Simulation summary

formula	symmetry	system	theory	remark	result	experiment
ordered Ge0.5Si0.5O2	C2	under uniaxial strain of -4.5% in the [001] direction	DFT-PBEsol	-	energy relative to the unstrained cell 5.589 meV/atom; uniaxial stress, positive in tension -2.404 GPa	-
EuPtSb	Pnma	-	PBE+U	-	volume 24 Å³/atom	-
SnGe2N4	Imma	(001)-plane biaxial strain: +2%	DFT-PBEsol	-	hole mass (harmonic mean over directions) 0.701 m_e; energy relative to the unstrained cell 9.165 meV/atom; mean in-plane stress, positive in tension 6.454 GPa	-
ordered SnS1.25Se0.75	P3m1	-	DFT (LDA)	doubtful: it includes the strain energy of another functional's geometry	formation energy -0.4 eV/atom	-
Li2AgF6	Cmmm	-	SevenNet-0 (machine-learned potential)	-	volume 12 Å³/atom	-
rock-salt InAs	-	-	revTPSS	-	density of states within about 0.2 eV of the Fermi level 0.560 states/eV per atom; mean Fermi velocity 8.150 10⁵ m/s; shear modulus (Hill average) 27.08 GPa; Young's modulus (Hill average) 72.28 GPa; energy relative to the zinc blende structure 105.9 meV/atom; Poisson's ratio (Hill average) 0.335	InAs (F-43m): shear modulus = 29.5 GPa (isotropic average of measured elastic constants), Young's modulus = 74 GPa, Poisson's ratio = 0.282 (isotropic average of measured elastic constants)
MoTe2	-	two-dimensional (2D) nanosheet	DFT (LDA)	without LO-TO splitting	highest zone-center phonon frequency 301 cm-1	-
SiC	P3m1	-	PW91	-	formation energy -0.3 eV/atom	SiC (phase not stated): formation enthalpy = -15 kcal/mol, or -0.325 eV/atom (298 K)
TiMoCo6	P4/mmm	-	EAM (force field)	-	bulk modulus 152 GPa	-
BiCuSeO	P4/nmm	at 8 gigapascals	DFT-PBE	without LO-TO splitting	highest zone-center phonon frequency 435 cm-1	-
dolomite-type BaB2TiO6	-	-	MACE-MPA-0 (machine-learned potential)	-	formation energy -3.0 eV/atom	-
Sb2SeTe2	-	two-dimensional (2D) nanosheet, +1.2% in-plane biaxial strain	DFT-PBEsol	-	energy relative to the unstrained cell 2.100 meV/atom; mean in-plane stress, positive in tension 0.950 N/m	-
HfZrTi2O8	I-4	(001)-plane biaxial strain: +2.4%	DFT-PBE	doubtful	energy relative to the unstrained cell 15.99 meV/atom	-
YScInN3	Cmcm	-	WC	doubtful: it includes the strain energy of another functional's geometry	energy relative to the I4mm order 8.311 meV/atom	-
Sn2Pb2CGe3	R3m	-	PET-OMat-S (machine-learned potential)	-	lowest optical phonon at the zone centre (negative if imaginary) 24.39 cm⁻¹	-
anatase TiO2	I41/amd	+1% biaxial strain in the (001) plane	DFT-PBEsol	-	lattice constant a 3.807 Å; lattice constant c 9.412 Å; density 3.888 g/cm³; mean distance to the nearest neighbour 1.942 Å; shortest distance from O to its first shell of neighbours 1.942 Å; longest distance from O to its first shell of neighbours 1.971 Å	unstrained TiO2 (anatase, I41/amd): a = 3.782, c = 9.502 Å, density = 3.894 g/cm³ (298 K, X-ray density from lattice parameters)